| formula | space group | case | theory | result | measured |
|---|---|---|---|---|---|
| zinc oxide (ZnO) | - | sheet, +3% biaxial strain in its plane | DFT-PBEsol | computed band gap 0.68 eV | - |
| HfZr2SiO8 | Pm | - | DFT-PBE | hole mass (harmonic mean over directions) 2.106 m_e | - |
| magnesium titanium oxide (Mg2TiO4) | P4122 | -1.5% biaxial strain in the (001) plane | DFT (LDA) | hole mass (harmonic mean over directions) 1.891 m_e; energy relative to the unstrained cell 3.163 meV/atom; mean in-plane stress, positive in tension -3.186 GPa | - |
| GeSi9 | I-4m2 | +1.6% uniaxial strain along [100] | DFT (r2SCAN) | computed smallest direct gap 0.541 eV | - |
| tungsten oxide (WO3) | Pm-3m | +0.75% biaxial strain in the (001) plane | PET-OMat-S (machine-learned potential) | volume 14.6 Å³ per atom | unstrained WO3 (P21/c): volume 13.24 Å³/atom (diffraction) |
| hafnium titanium zirconium oxide (HfTiZr2O8) | I-42m | +2.25% biaxial strain in the (001) plane | DFT (r2SCAN) | lattice constant a 5.147 Å; lattice constant c 10.30 Å; density 6.537 g/cm³; mean distance to the nearest neighbour 2.000 Å; shortest distance from Zr to its first shell of neighbours 2.082 Å; longest distance from Zr to its first shell of neighbours 2.082 Å | - |
| tantalum oxide (Ta2O5) | Pmm2 | +1.5% uniaxial strain along [010] | optB88-vdW | hole mass (harmonic mean over directions) 1.799 m_e | - |
| GeSb2Se4 | - | sheet | PBE+SOC | computed band gap 0.00 eV | - |